First-principles data

Experiment gives O4SbV (P42/mnm) a density of 5980 kg/m³, or 5.98 g/cm³. Calculations on O4SbV (P-6m2) with PBE+D3(BJ) yield a density ρ of 5.478 g/cc, a nearest-neighbor distance averaged over all atoms of 2.074 Å, a lattice parameter a of 2.954 Å, a lattice parameter c of 9.498 Å and a ⟨dNN⟩ (O site, 3-fold coordination) of 2.074 Å.
Measurements on unstrained O2Si (P42/mnm) find an optical gap of 8.75 eV (single crystal, 290 K, optical absorption threshold). Calculations on O2Si (Ima2) (+3% [001]/[100] shear strain) with PBE yield a calculated Eg^dir of 5.802 eV.
Calculations on ordered Cd0.5Zn0.5S (Cm) (+5.4% [100]/[010] shear strain) with GLLB-SC yield a calculated band-gap energy of 2.78 eV.
Calculations on C2SiTi (P6_3mc) with SevenNet-0 (machine-learned potential) yield a volume per atom of 11.8 Å³/atom.
Calculations on ordered SnHf0.5Ti0.5O3 (Amm2) with r2SCAN yield a volume per atom of 13.4 Å³/atom.
Experiment gives BiO2 (C2/c) an optical gap of 2.0 eV (at an unstated temperature). Calculations on BiO2 (P4_2/mnm) with HSE06 yield a calculated band-gap energy of 0.00 eV.
Calculations on AlGa3N4 (P3m1) (-0.75% uniaxial strain along [11-20]) with PBEsol yield a lattice parameter a of 3.164 Å, a lattice parameter c of 10.30 Å, a density ρ of 5.461 g/cc, a nearest-neighbor distance averaged over all atoms of 1.922 Å, a shortest Ga–neighbor distance in the first coordination shell of 1.933 Å and a maximum distance from Ga to its first-shell neighbors of 1.959 Å.
Calculations on O6Sr2VZr (P4/mmm) (biaxial ε∥ = +1.5%, (001) plane) with PBEsol (remark: doubtful: it includes the strain energy of another functional's geometry) yield a strain energy Es of 14.02 meV/atom.
With SCAN, we obtain for Mg2O6ScTa (Pmm2) a volume per atom of 13.5 Å³/atom.
With AM05, we obtain for GaSc3N4 (P-43m) a hole effective mass (harmonic mean over directions) of 2.357 m_e.
Calculations on BaSrNiO3 (Imm2) with PBE yield a magnetic moment per atom of 0.02 μ_B/atom.
With LDA, we obtain for Pb2ZrTiO6 (P4mm) (-3% uniaxial strain along [110]) a calculated Eg^dir of 2.208 eV.
Calculations on CaHf2O6Pb (P4/mmm) with r2SCAN (remark: doubtful) yield a lattice parameter c of 8.217 Å.
With PBEsol, we obtain for ordered CdS0.75Te0.25 (P3m1) (biaxial ε∥ = -3.6%, (0001) plane) an out-of-plane strain ε⊥ for the (0001) orientation of 3.270 %.
Experimentally, NaH4N3C3O4 (P-1) has an optical gap of 5.06 eV (powder, UV/Vis absorption edge). With HSE06@PBE, we obtain for NaH4N3C3O4 (P-1) a calculated band-gap energy of 6.23 eV.
With SevenNet-l3i5 (machine-learned potential), we obtain for O12Sc4Ti3 (R-3) a bulk modulus K of 177 GPa.
With LDA, we obtain for AsFeS (P2_1/c) (remark: doubtful) a hole effective mass (harmonic mean over directions) of 1.675 m_e.
With PBE, we obtain for ordered In0.5Ga0.5P (P3m1) (biaxial ε∥ = +0.8%, (0001) plane) an out-of-plane strain ε⊥ for the (0001) orientation of -0.335 %.
With revPBE, we obtain for an ultrathin sheet of MoSSe (remark: doubtful) an ionization potential of 5.92 eV.
Calculations on As3BiGaIn3 (Amm2) with PBEsol yield a volume per atom of 29.1 Å³/atom.
Experimentally, BaZr0.5Ti0.5O3 (alloy, Pm-3m) has a band gap of 3.3 eV (diffuse reflectance). Calculations on ordered BaZr0.5Ti0.5O3 (P4/mmm) with HSEsol yield a calculated band-gap energy of 3.73 eV.
Calculations on Li2MgMn3O8 (R-3m) (-2.4% biaxial strain in the (0001) plane) with PBE yield a lattice parameter a of 5.636 Å, a lattice parameter c of 14.85 Å, a density ρ of 4.035 g/cc, a nearest-neighbor distance averaged over all atoms of 1.908 Å, a shortest Mg–neighbor distance in the first coordination shell of 2.057 Å and a maximum distance from Mg to its first-shell neighbors of 2.057 Å.
Calculations on CaNb2O6 (Pbcn) with LDA (remark: doubtful) yield a hole effective mass (harmonic mean over directions) of 2.598 m_e.
Calculations on HfO6PbZn2 (R3) with PBE yield a density ρ of 8.254 g/cc, a nearest-neighbor distance averaged over all atoms of 2.038 Å, a lattice parameter a of 5.414 Å, a lattice parameter c of 14.56 Å and a ⟨dNN⟩ (Pb site, 6-fold coordination) of 2.201 Å.